First-principles data

NbMo15 in #221 / DFT-PBEsol / compression modulus 276 GPa
Sr4Rh2Au2CN in I4/mmm / DFT-PBEsol / formation energy per atom -0.51 eV atom⁻¹
HgSc2Zr in #123 / SevenNet-l3i5 (machine-learned potential) / modulus of rigidity (Hill average) 17.61 GPa / Young's modulus (Voigt–Reuss–Hill average) 47.75 GPa / C11 75.29 GPa / C12 38.13 GPa / C13 49.61 GPa / C33 71.57 GPa
Rh7Sn3 in #12, pressure: 6 GPa / DFT-r2SCAN / DOS near EF (about ±0.2 eV) 0.562 states/eV per atom
Ba2RuN2 in I4/mmm / DFT-r2SCAN (remark: doubtful: differences from other cells or methods may come from unequal k-meshes, smearings or other settings) / compression modulus 61 GPa
Ta5Si2C7 in #160 / TM / DOS near EF (about ±0.4 eV) 0.602 states/eV per atom
CsRb2ReO4 in #82 / r2SCAN-L / hole effective mass (harmonic mean over directions) 3.931 mₑ
Sr3NbFe2Se9 in #164 / OFR2 / net magnetization 0.47 Bohr magnetons per atom
Li5AgSe4 in #12 / SevenNet-l3i5 (machine-learned potential) / lowest optical phonon frequency at Γ (imaginary shown as negative) 63.45 cm⁻¹
HgMg2S2Se in #156 / MACE-MPA-0 (machine-learned potential) / lowest optical phonon frequency at Γ (imaginary shown as negative) 31.05 cm⁻¹
Hg3Be4S3Te4 in #160 / DFT-PBEsol / average volume per atom 23.3 Å³ per atom
Ni2Cu7 in #71 / DFT-r2SCAN / average volume per atom 11.2 Å³ per atom
CsCl-type FeAl, uniaxial strain ε = +2% along [110] / DFT-HSE06 / theoretical bandgap 0.00 eV; vs measured: unstrained FeAl (Pm-3m): band gap = 0 eV (metallic, no gap)
Ni3Sn2Sb in #63 / PET-OMat-S (machine-learned potential) / average volume per atom 17.4 Å³ per atom
YLu2TaO7 in #63, +2.25% biaxial strain in (001), no Poisson relaxation / DFT-HSE06 / theoretical direct band gap 5.080 eV / strain-induced change in total energy 14.71 meV per atom / average in-plane normal stress (+ tensile, − compressive) 7.995 GPa
Ni2CuAl4 in #12 / MS-B86bl (remark: doubtful: it includes the strain energy of another functional's geometry) / formation energy per atom -0.29 eV atom⁻¹
NbMnGaC in #187 / DFT-r2SCAN / DOS near EF (about ±0.2 eV) 0.234 states/eV per atom / spin polarisation near the Fermi level -32.85 % / maximum spin magnetic moment on a single atom 3.158 μB
YPo in #194 / PET-MAD-S 1.6 (machine-learned potential) / C44 30.48 GPa / Poisson's ratio νH in the Hill approximation 0.271 / polycrystalline longitudinal sound velocity 3.417 km s⁻¹ / speed of sound (shear waves, polycrystal) 1.916 km s⁻¹ / elastic-constant Debye temperature TD 201.0 K
Rb2HgSnSe4 in #121 / DFT-PBEsol / static k value 10.5
Si3GeC2 in Cmc21, +1% uniaxial strain along [100] / HSEsol / theoretical direct band gap 2.121 eV
Rb2MgMnF6 in #225, FM state / DFT-HSE06 / net magnetization 0.50 Bohr magnetons per atom
Hf2Mn in I4/mmm, on the lattice of Ta2Mn / DFT-r2SCAN / DOS near EF (about ±0.2 eV) 0.988 states/eV per atom / average electron speed at the Fermi level 3.352 10⁵ m/s / modulus of rigidity (Hill average) 71.71 GPa / Young's modulus (Voigt–Reuss–Hill average) 192.6 GPa / C11 362.7 GPa / C12 117.0 GPa
La3Cu4Si4 in #217 / SevenNet-l3i5 (machine-learned potential) (remark: without LO-TO splitting) / highest Γ-point phonon frequency 350 cm⁻¹
Cd2LaPt in #63 / r2SCAN+SOC (remark: doubtful: it includes the strain energy of another functional's geometry) / formation energy per atom -0.74 eV atom⁻¹